First-principles data

Formula	Symmetry	System	Theory	Remark	Mean atomic volume [Å3/atom]	lab value
orthorhombic C$_{12}$H$_{14}$Ru	#19	P = 3 GPa	PET-OMAD-S+D3(BJ) (machine-learned potential)	-	6.9	C12H14Ru (P212121) at ambient pressure: volume 8.68 Å³/atom (100 K, diffraction)
theta-aluminum(III) oxide	-	ε_[100] = +1.2%, uniaxial	DFT (PBEsol)	-	9.5	unstrained Al2O3 (C2/m): volume 9.37 Å³/atom (diffraction)
rhombohedral YAgO$_{3}$	#167	-	MS-B86bl	-	12.8	-
orthorhombic Cs$_{2}$K$_{2}$ZrSe$_{4}$	#21	-	optB88-vdW	-	45.0	-
rhombohedral ZnGa$_{2}$SnO$_{6}$	#146	-	r2SCAN meta-GGA	-	10.5	-
orthorhombic Ti$_{2}$TaAl$_{3}$	#65	ε_[100] = -3.6%, uniaxial	SOGGA11	-	16.7	-
orthorhombic germanium(II) selenide	-	+1.5% equibiaxial strain in (001)	r2SCAN+rVV10	-	24.0	unstrained GeSe (Pnma): volume 22.91 Å³/atom (diffraction)
NbMo	Pm-3m	-2% uniaxial strain along [110]	PET-OMAD-S (machine-learned potential)	-	16.2	-
trigonal LaMnSbO$_{6}$	#149	-2% equibiaxial strain in (0001)	PET-OMat-S (machine-learned potential)	-	13.3	-
tetragonal Li$_{2}$SrGeSe$_{4}$	#121	P = 0.5 GPa	HSE06 hybrid DFT	-	23.8	-
hexagonal Mg$_{4}$IrPtAl$_{2}$	#187	P = 6 GPa	WC	-	16.6	-
trigonal CoAu$_{2}$SnIn	#156	ferromagnetic	DFT (PBEsol)	-	18.7	-
Co5AlSi4	P4/mmm	-	DFT (PBEsol)	-	10.6	-
monoclinic La$_{4}$IrO$_{7}$	#12	ε_[010] = -4.5%, uniaxial	SevenNet-0 (machine-learned potential)	-	15.6	-
orthorhombic ZrSnTe$_{10}$	#38	P = 4 GPa	rev-vdW-DF2	doubtful: it relaxed to a cell whose proportions differ from the given one's by over 8%	29.8	-
triclinic C$_{5}$H$_{4}$As$_{2}$O$_{3}$Se$_{2}$	#2	P = 2 GPa	r2SCAN+D3(BJ)	-	13.4	-